Calculated properties

When barite-type KClO₄ is calculated with r²SCAN, the cell parameter a is 8.788 Å, the lattice constant b is 5.636 Å and the lattice parameter c is 7.238 Å. Measurements on KClO4 (Pnma) find a = 8.768, b = 5.624, c = 7.204 Å (120 K, diffraction, on the paper's own axes).
When monoclinic AlCl₃ [C2/m] is calculated with SCAN, the cell parameter a is 5.946 Å, the lattice constant b is 10.298 Å, the lattice parameter c is 6.301 Å and the ∠(a, c) is 107.79 deg. In experiments on it, a = 5.914, b = 10.234, c = 6.148 Å (diffraction structure refinement, on the paper's own axes).
We ran revPBE+D3 on rhombohedral NaLuS₂ [R3̄m] and found that its cell parameter a is 3.841 Å and its lattice parameter c is 19.468 Å. Experimentally, it has a = 3.885, c = 19.87 Å (α-NaFeO2 type, X-ray diffraction).
We ran PBE0 on hexagonal La₂O₃ [P3̄m1] and found that its cell parameter a is 3.921 Å and its lattice parameter c is 6.137 Å. Measurements on it find a = 3.937, c = 6.13 Å (hexagonal).
When Re3B [Cmcm] is calculated with r²SCAN+D4, the cell parameter a is 2.892 Å, the lattice constant b is 9.324 Å and the lattice parameter c is 7.265 Å. As measured, it has a = 2.89, b = 9.313, c = 7.258 Å (diffraction, on the paper's own axes).
When c-Zr₃N₄ [I4̄3d] is calculated with BEEF-vdW, the cell parameter a is 6.804 Å. Measurements on it find a = 6.74 Å (diffraction).
When Mo5Ge3 [P63/mcm] is calculated with LDA, the cell parameter a is 7.329 Å and the lattice parameter c is 5.055 Å.
When orthorhombic Ba₂BiFeS₅ [Pnma] is calculated with HSE06+D3, the cell parameter a is 11.950 Å, the lattice constant b is 8.839 Å and the lattice parameter c is 8.633 Å. As measured, it has a = 12.096, b = 8.893, c = 8.824 Å (orthorhombic Pnma, powder, 300 K, synchrotron XRPD Rietveld, on the paper's own axes).
We ran optB88-vdW on monoclinic CuCd(SeO₃)₂ [P2₁/c] and found that its cell parameter a is 7.618 Å, its lattice constant b is 10.468 Å, its lattice parameter c is 7.239 Å and its ∠(a, c) is 93.78 deg.
When CsCl-type TmCd [Pm-3m] is calculated with PBE+D3, the cell parameter a is 3.646 Å. Experiment gives it a = 3.66 Å.
When tetragonal Cd₁₂Ge₁₇B₈O₅₈ [P4̄] is calculated with revTPSS, the cell parameter a is 15.029 Å and the lattice parameter c is 4.747 Å. In the lab, it shows a = 14.928, c = 4.697 Å (293 K, diffraction).
When ZrPt [Cmcm] is calculated with SCAN, the cell parameter a is 3.455 Å, the lattice constant b is 10.316 Å and the lattice parameter c is 4.241 Å.
When chalcopyrite LiInTe₂ is calculated with revPBE, the cell parameter a is 6.622 Å and the lattice parameter c is 12.926 Å. In the lab, LiInTe2 (I-42d) shows a = 6.419, c = 12.486 Å (tetragonal).
We ran r²SCAN on rhodochrosite (MnCO3) [R-3c] and found that its cell parameter a is 4.770 Å and its lattice parameter c is 15.587 Å. Experimentally, it has a = 4.768, c = 15.635 Å (rhodochrosite, single crystal, X-ray diffraction).
We ran RPBE on Ba3MgNb2O9 [P-3m1] and found that its cell parameter a is 5.883 Å and its lattice parameter c is 7.218 Å. Experimentally, Ba3MgNb2O9 (P-3m1) has a = 5.774, c = 7.087 Å (diffraction).
We ran revPBE on monoclinic SnGeS₃ [P2₁/c] (remark: it relaxed far from the starting structure) and found that its cell parameter a is 9.801 Å, its lattice constant b is 11.146 Å, its lattice parameter c is 6.995 Å and its ∠(a, c) is 102.17 deg. Experiment gives it b = 10.22, c = 6.873 Å (on the paper's own axes).
We ran PBEsol on aragonite CaCO₃ and found that its cell parameter a is 5.663 Å, its lattice constant b is 4.941 Å and its lattice parameter c is 7.925 Å. Measurements on CaCO3 (Pnma) find a = 7.158, b = 8.476, c = 4.129 Å (diffraction, on the paper's own axes).
We ran SCAN on orthorhombic MoI₂ [Cmce] and found that its cell parameter a is 16.487 Å, its lattice constant b is 12.771 Å and its lattice parameter c is 12.745 Å. As measured, MoI2 (Cmce) has a = 15.803, b = 12.562, c = 12.562 Å (diffraction, on the paper's own axes).
We ran r²SCANh on spinel FeCr2S4 [Fd-3m] and found that its cell parameter a is 10.015 Å. Experiment gives FeCr2S4 (Fd-3m) a = 9.981 Å (daubreelite, powder).
When hexagonal LuCo₃B₂ [P6/mmm] is calculated with HSE06, the cell parameter a is 5.037 Å and the lattice parameter c is 2.977 Å. In the lab, it shows a = 4.959, c = 3.035 Å (diffraction).